formula & space group & case & method & result & experiment \\
\hline
trigonal Al$_6$Cu$_2$CoRh(11$\bar{2}$0) surface & P3m1, trigonal & 8.1 Å film & HSE03 & work function 4.65 eV & - \\
Pb$_2$SeTe & P4/nmm, No. 129 & neutral Te-on-Se antisite defect, calculated in a cell of 32 atoms & DFT-HSE06 & calculated widest gap near the Fermi level 0.758 eV; calculated gap between filled and empty levels 0.758 eV & undoped PbSe0.5Te0.5 (alloy, Fm-3m): band gap 0.3 eV (300 K, optical gap) \\
MoAl$_4$ & I4/m, No. 87 & - & DFT-PBEsol & formation energy -0.22 eV/atom & - \\
ZnIn$_6$GeN$_8$ & Pm, No. 6 & neutral Ge-on-In antisite defect (site 6 of 6), 32-atom supercell, elemental reference states & DFT-PBEsol & formation energy -0.31 eV & - \\
Mg2YAg & F-43m & neutral Y-on-Mg antisite (next to 4 Mg and 4 Y), 32-atom cell, from the pure elements & PET-OMat-S (machine-learned potential) & formation energy 0.99 eV & - \\
ZrCoGe & P4/nmm & (001) surface, 12.8 Å film & DFT-r2SCAN & calculated band gap 0.00 eV & - \\
Zn$_4$SSe$_3$ & P-43m, No. 215 & - & sX-LDA & calculated widest gap near the Fermi level 2.417 eV; calculated gap between filled and empty levels 2.417 eV & - \\
SnS & I4/m & (100) surface, 16.6 Å film & HISS & calculated band gap 1.97 eV & bulk SnS (orthorhombic, Pnma): band gap 1.11 eV (single crystal, 77 K, indirect, optical absorption) \\